Simulation summary

r²SCAN gives GaBAsSb (space group R3m, No. 160) (+2.4% (0001) biaxial strain) (remark: without LO-TO splitting) a highest zone-center phonon frequency of 605 cm-1.
In experiments on CuS2 (Pa-3), the Debye temperature is 388 K (calorimetric, low-temperature specific heat). GGA-PBEsol predicts that CuS2 (space group Pa-3, No. 205) has a Poisson's ratio (Hill average) of 0.311, a longitudinal speed of sound in a polycrystal of 5.697 km/s, a transverse speed of sound in a polycrystal of 2.985 km/s and an elastic Debye temperature of 398.6 K.
PBEsol+D3(BJ) predicts that Al2BAs3 (space group I-4m2, No. 119) (-1.5% (110) biaxial strain) has a theoretical smallest direct gap of 0.853 eV.
Experiment gives unstrained GaN (P63mc) a volume of 11.52 Å³/atom (diffraction). SevenNet-0 (machine-learned potential) predicts that wurtzite GaN (-1% (0001) biaxial strain) has a volume of 11.6 Å³/atom.
PET-OMAD-S (machine-learned potential) gives MgCdTe2 (space group P3m1) an elastic constant C44 of 10.30 GPa, a Poisson's ratio (Hill average) of 0.355, a longitudinal speed of sound in a polycrystal of 3.329 km/s, a transverse speed of sound in a polycrystal of 1.580 km/s and an elastic Debye temperature of 163.6 K.
In experiments on SrF2 (Fm-3m), the volume is 16.26 Å³/atom (diffraction). GGA-PBEsol gives cubic SrF2 (space group Fm-3m, No. 225) a volume of 16.0 Å³/atom.
r2SCAN+D3(BJ) gives zinc blende CdTe (uniaxially strained by +0.8% along [110]) an energy relative to the unstrained cell of 0.257 meV/atom and a uniaxial stress, positive in tension of 0.312 GPa.
GGA-PBEsol predicts that ordered CaSe0.5S0.5 (space group P4/mmm, No. 123) has a theoretical band gap of 2.00 eV.